crystal & symmetry & case & method & remark & result & expt. \\
\hline
cubic CsMnF$_{3}$ & Pm$\bar{3}$m, #221 & - & r2SCAN & not the ground state & shear modulus (Hill average) 34.35 GPa; Young's modulus (Hill average) 88.82 GPa; elastic constant C11 114.2 GPa; elastic constant C12 50.12 GPa; elastic constant C44 36.00 GPa; largest spin moment on one atom 4.633 μB & ordered moment 4.77 μB (for Mn, 10 K, neutron powder diffraction) \\
trigonal Cd$_{4}$Zn$_{2}$SSe$_{5}$ & P3m1, #156 & (0001) biaxial strain, ε = -1% & PBEsol & - & mean electron effective mass 0.07 electron masses & - \\